We ran HSE06 on α-cristobalite silicon(IV) oxide [P41212] (+2% [001] uniaxial strain) and found that its calculated band gap is 7.36 eV. As measured, unstrained SiO2 (phase not stated) has a band gap of 9.0 eV (indirect). We ran mBEEF on B1 Lu1 Ru3 [Pm-3m] and found that its volume is 14.1 Å³ per atom. We ran PBEsol on Ag2 Cd1 Se4 Si1 [I-42m] (-1% [001] uniaxial strain) and found that its calculated smallest direct gap is 0.316 eV. When Ba2SrWO6 [Fm-3m] is calculated with HSE06, the formation energy is -2.76 eV per atom. We ran r2SCAN on Mo2 Zr3 [R-3m] (remark: doubtful) and found that its Drude plasma energy (in the basal plane) is 3.608 eV. We ran PBEsol on C3 Mg2 N6 Zn1 [C2/m] and found that its calculated band gap is 2.88 eV. When Cu1 Nb1 [P4/mmm] is calculated with PET-OMat-S (machine-learned potential), the lowest optical phonon at the zone centre (negative if imaginary) is 159.4 cm⁻¹. We ran HSE06 on Ba2IrCu [R3m] (-0.75% biaxial strain in the (0001) plane) and found that its volume is 35.3 Å³ per atom. When C5 Si2 Ta1 W2 [P3m1] is calculated with HSE12, the calculated band gap is 0.00 eV. When Au2PdSn [I-4m2] is calculated with LDA, the volume is 17.2 Å³ per atom. We ran r2SCAN on tellurium(IV) oxide [C2] (pressure: 4.5 GPa) (remark: without LO-TO splitting) and found that its highest zone-center phonon is 767 cm⁻¹. In the lab, TeO2 (P41212) shows a highest zone-centre phonon of 786 cm⁻¹ (at 85 K, by Raman scattering, on a single crystal). We ran r2SCAN on ordered Cd0.5Zn0.5S [P3m1] (biaxial ε∥ = +1%, (0001) plane) and found that its calculated band gap is 1.88 eV. When Nb4Pt [I4/m] is calculated with PBEsol, the density of states within about 0.4 eV of the Fermi level is 0.863 states/eV per atom, the shear modulus (Hill average) is 76.15 GPa, the Young's modulus (Hill average) is 203.7 GPa, the elastic constant C11 is 315.7 GPa, the elastic constant C12 is 151.0 GPa and the elastic constant C13 is 162.1 GPa. When Au1 H3 Rb1 [I4/mmm] is calculated with PBEsol, the static dielectric constant is 10.0. We ran r²SCAN+rVV10 on Cl4 In1 Na2 Tl1 [P2/m] (remark: doubtful) and found that its hole mass (harmonic mean over directions) is 1.150 m_e. We ran r2SCAN on K2 Mg1 Sn1 Te4 [I-42m] and found that its lowest optical phonon at the zone centre (negative if imaginary) is 56.73 cm⁻¹. When Mo2 N4 Nb1 Zr1 [Pmm2] is calculated with SCAN, the calculated band gap is 0.00 eV. We ran HSE06+D3(BJ) on S2 Sb1 [C2/m] (remark: without LO-TO splitting) and found that its highest zone-center phonon is 516 cm⁻¹. We ran r2SCAN on BaIn2O4 [Fd-3m] (at 4.5 GPa) and found that its lowest optical phonon at the zone centre (negative if imaginary) is 95.62 cm⁻¹, its mean electronic relative permittivity is 3.989, its long-wavelength refractive index (mean over directions) is 1.997 and its birefringence (extraordinary less ordinary index) is 0.000. We ran HSE06 on orthorhombic osmium diboride [Pmmn] (biaxial ε∥ = -2%, (001) plane) and found that its density of states within about 0.2 eV of the Fermi level is 0.132 states/eV per atom, its energy relative to the unstrained cell is 17.63 meV/atom and its mean in-plane stress, positive in tension is -16.26 GPa. When Au3SnBiSb [Cmcm] is calculated with HSE06, the formation energy is 0.01 eV per atom. We ran r2SCAN on As2 Ba1 Sb1 [C2/m] and found that its transverse speed of sound in a polycrystal is 1.792 km/s and its elastic Debye temperature is 189.2 K. When Al7 Sn3 [C2/m] is calculated with r2SCAN, the volume is 19.5 Å³ per atom. When Hg2 S3 Se3 Zn4 [P3m1] (under uniaxial strain of +2% in the [0001] direction, other dimensions fixed) is calculated with r2SCAN, the energy relative to the unstrained cell is 3.420 meV/atom and the uniaxial stress, positive in tension is 2.333 GPa. We ran BLYP on ordered Mg0.25Cd0.25Zn0.5Se [I-42m] and found that its volume is 26.8 Å³ per atom. We ran HSE06 on Ba2 O1 P2 Sr2 [I4/mmm] (biaxial ε∥ = +1%, (001) plane) and found that its volume is 28.8 Å³ per atom. When Cd1 Ge1 S4 Zn1 [I-4] is calculated with r2SCAN, the lowest optical phonon at the zone centre (negative if imaginary) is 77.15 cm⁻¹, the mean electronic relative permittivity is 5.636, the long-wavelength refractive index (mean over directions) is 2.374 and the birefringence (extraordinary less ordinary index) is -0.018. When Mg1 S2 [Pa-3] is calculated with SCAN, the calculated smallest direct gap is 3.017 eV. We ran AM05 on Ca1 Cd1 Se2 [R-3m] and found that its formation energy is -1.28 eV per atom. We ran PET-OMat-S (machine-learned potential) on Co1 Si1 Ti1 [P63mc] and found that its formation energy is -0.72 eV per atom. When bismuth oxysulphide [P-3m1] (biaxial ε∥ = -1%, (0001) plane) is calculated with r2SCAN, the calculated band gap is 1.98 eV. When Hf2 N1 Sc1 [Cmmm] is calculated with PBEsol, the formation energy is -0.96 eV per atom.